Calculated properties

At the hybrid DFT (HSE06) level, the point defect Sc_Bi (site 1 of 2) in SrBi2O4 (C2/m, #12) (sublattice concentration 1/8) shows a theoretical widest DOS gap near the Fermi level E_F of 3.526 eV and a theoretical HOMO-LUMO energy gap ΔE_HL of 3.526 eV.

According to AM05, YSeO3F (P21/c, #14) has a theoretical widest DOS gap near the Fermi level E_F of 4.455 eV and a theoretical HOMO-LUMO energy gap ΔE_HL of 4.455 eV.

Experimentally, Ba2BiTaO6 (R-3) has a band gap of 3.2 eV (film, 40 nm, optical absorption). According to DD-RSH-CAM, the point defect Cr_Ta in rhombohedral Ba2BiTaO6 (sublattice concentration 1/4) (remark: doubtful: the run may have ended in a false, metastable or unconverged electronic or spin state) has a theoretical widest DOS gap near the Fermi level E_F of 2.739 eV, a theoretical HOMO-LUMO energy gap ΔE_HL of 0.000 eV, a total magnetization of the cell of 1 μ_B and a maximum site-projected spin moment of 2.656 μ_B.

At the DFT (LDA) level, the point defect F_O (next to 2 Ge) in YAlGeO5 (Pbam, #55) (sublattice concentration 1/20) (remark: doubtful: the moment doesn't fit the electron count, so bands are partly filled on this k-mesh) shows a theoretical widest DOS gap near the Fermi level E_F of 3.079 eV and a theoretical HOMO-LUMO energy gap ΔE_HL of 0.000 eV.

At the hybrid DFT (HSE06) level, vanadium replacing W in Mg3WN4 (Pmn21, #31) (sublattice concentration 1/4) shows a theoretical widest DOS gap near the Fermi level E_F of 3.370 eV, a theoretical HOMO-LUMO energy gap ΔE_HL of 0.813 eV, a total magnetization of the cell of 1 μ_B and a maximum site-projected spin moment of 0.261 μ_B.

According to DFT (r2SCAN), the neutral point defect Va_Te (site 4 of 6) in Cd4HgZnTe6 (Cm, #8) (cell size N_atoms = 36) has a theoretical widest DOS gap near the Fermi level E_F of 1.004 eV and a theoretical HOMO-LUMO energy gap ΔE_HL of 1.004 eV.

According to hybrid DFT (HSE06), the neutral point defect Va_Mg (next to 4 S) in ordered Mg0.5Zn0.5S0.75Se0.25 (Pm, #6) (cell size N_atoms = 32) has a theoretical widest DOS gap near the Fermi level E_F of 3.103 eV, a theoretical HOMO-LUMO energy gap ΔE_HL of 0.000 eV, a total magnetization of the cell of 2 μ_B and a maximum site-projected spin moment of 0.408 μ_B.

According to DFT (r2SCAN), the point defect Sb_S (site 5 of 8) in ordered Cd0.125Hg0.25Zn0.625S (P3m1, #156) (sublattice concentration 1/24) has a theoretical widest DOS gap near the Fermi level E_F of 0.597 eV and a theoretical HOMO-LUMO energy gap ΔE_HL of 0.000 eV.

At the r2SCAN50 level, the point defect B_C in HgCoC4N4S4 (I-4, #82) (12.5% B substitution) (remark: doubtful) shows a theoretical widest DOS gap near the Fermi level E_F of 4.789 eV.

At the GW (G0W0@r2SCAN) level, Te substituting for Cl (18-fold site) in Ba7F12Cl2 (P-6) (1 in 4) shows a theoretical widest DOS gap near the Fermi level E_F of 3.952 eV and a theoretical HOMO-LUMO energy gap ΔE_HL of 2.660 eV.

According to SOGGA, the point defect Ge_P (site 3 of 4) in InAl6P4As3 (R3m, #160) (sublattice concentration 1/12) has a theoretical widest DOS gap near the Fermi level E_F of 0.920 eV and a theoretical HOMO-LUMO energy gap ΔE_HL of 0.000 eV.

Experiment gives undoped LiTaO3 (R3c) a band gap of 4.53 eV (powder, diffuse reflectance). According to rMS-RPBEl, the point defect Sb_Li in ferroelectric LiTaO3 (sublattice concentration 1/14) has a theoretical widest DOS gap near the Fermi level E_F of 2.390 eV and a theoretical HOMO-LUMO energy gap ΔE_HL of 0.000 eV.

According to hybrid DFT (HSE06), Sb substituting for Cd (next to 4 Te) in Cd4STe3 (Pmm2) (1 in 16) (remark: doubtful: the run may have ended in a false, metastable or unconverged electronic or spin state) has a theoretical widest DOS gap near the Fermi level E_F of 0.913 eV and a maximum site-projected spin moment of 0.038 μ_B.

According to GW (G0W0@r2SCAN), the neutral point defect Va_O in Ba4PtO6 (R-3c, #167) (cell size N_atoms = 44) has a theoretical widest DOS gap near the Fermi level E_F of 2.718 eV and a theoretical HOMO-LUMO energy gap ΔE_HL of 2.718 eV.

According to hybrid DFT (HSE06), Tl2InBiBr6 (R3, #146) has a theoretical widest DOS gap near the Fermi level E_F of 2.138 eV and a theoretical HOMO-LUMO energy gap ΔE_HL of 2.138 eV.

According to DFT (r2SCAN), ordered Sn0.2Si0.8 (I-4m2, #119) has a theoretical widest DOS gap near the Fermi level E_F of 0.381 eV and a theoretical HOMO-LUMO energy gap ΔE_HL of 0.381 eV.